Computed values

Crystal  Symmetry  Case  Method  Remark  Result  measured
Ti$_4$GaCuZn$_6$  P2/m  (1+1) SL  r²SCAN  -  N(E) within ~0.4 eV of E$_F$ 0.440 states/eV per atom; spin polarization ratio near the Fermi energy 3.35 %; maximum local spin moment 1.185 μ_B  -
Cr$_2$CoB$_2$  Immm  -  r²SCAN  -  atomic volume 8.6 A^3/atom  -
YZn$_2$AlGa  Pma2  (2+2) SL  PET-MAD-S 1.6 (machine-learned potential)  -  B$_0$ 80 GPa  -
BaSr2TeSeS  P1  1 + 1 superlattice  MACE-MPA-0+D3(BJ) (machine-learned potential)  -  polycrystalline shear modulus in the Voigt-Reuss-Hill approximation 25.20 GPa; Hill Young's modulus E$_H$ 62.44 GPa; max. Γ phonon freq. (computed cell) 201.4 cm^-1; Poisson's ratio ν$_H$ in the Hill approximation 0.239; longitudinal acoustic velocity (polycrystalline average) 3.996 km/s; polycrystalline transverse sound velocity 2.341 km/s  -
Ca$_2$MoSeO$_8$  I$\bar{4}$  (1+1) SL  HSEsol  -  calculated E$_g$ 5.30 eV  -
ZrGaSn$_2$  I4/mmm  -  r²SCAN  -  enthalpy of formation -0.20 eV atom⁻¹  -
tetragonal BaO2  I4/mmm  -  LDA  -  calculated E$_g$ 1.96 eV  -
LaCuAuGa$_2$  I$\bar{4}$m2  -  HSE06  -  atomic volume 20.0 A^3/atom  -
TiCl2Br2  P2/c  -  HSE06+D3  -  atomic volume 29.0 A^3/atom  -
Mg2ZrTiO6  R3  2 + 2 superlattice  MS-B86bl  doubtful  direction-averaged hole mass m$_h$ (harmonic mean) 2.119 m₀  -
Hf$_6$Ge$_2$N  P$\bar{3}$1m  -  PET-MAD-S 1.6 (machine-learned potential)  -  B$_0$ 117 GPa  -
AlGaSe3  Pmm2  2 + 2 superlattice  HSE06  -  average distance between Al and its 4 nearest neighbours 2.408 Å  -
PdAuIn$_3$  P2/m  (1+1) SL  GGA-PBEsol  -  N(E) within ~0.4 eV of E$_F$ 0.297 states/eV per atom  -
Cu3Sn  I4/mmm  -  PET-OMAD-S (machine-learned potential)  -  enthalpy of formation 0.01 eV atom⁻¹  Cu3Sn (orthorhombic Cu3Ti type, Pmmn): formation enthalpy -32.8 kJ/mol
BaPb$_2$  P$\bar{3}$m1  -  GGA-PBEsol  -  B$_0$ 33 GPa  -
Mn$_4$Co$_2$SnSi  P$\bar{4}$m2  (1+1) SL  LDA  -  magnetization M 0.75 Bohr magnetons per atom  -
CoNiGa2  P4/mmm  4 + 4 superlattice  GGA-PBEsol  -  atomic volume 11.7 A^3/atom  -
In$_2$BiAs  P$\bar{4}$m2  -  r²SCAN  -  enthalpy of formation -0.19 eV atom⁻¹  -
GeSnC  I4$_1$md  -  LDA  -  N(E) within ~0.4 eV of E$_F$ 0.347 states/eV per atom  -
Sr$_2$CeZrN$_4$  P2/c  (2+2) SL  r²SCAN  -  atomic volume 15.9 A^3/atom  -
TaNbAu8Ag2  P4/mmm  1 + 1 superlattice  AM05  doubtful: it includes the strain energy of another functional's geometry  enthalpy of formation -0.08 eV atom⁻¹  -
lead diselenide (PbSe$_2$)  Pnnm  -  GW (G0W0@HSE06)  -  optical transition energy (median) 4.294 eV  -
Ti$_2$TaWMo$_2$Co$_2$  Pmm2  (1+1) SL  EAM (force field)  doubtful: it relaxed to a cell whose proportions differ from the given one's by over 8%  B$_0$ 173 GPa  -
Heusler FeCo2Ge  Fm-3m  -  BLYP  -  magnetization M 1.34 Bohr magnetons per atom  saturation moment per atom 1.42 μB (polycrystal, saturation magnetisation at 5 K)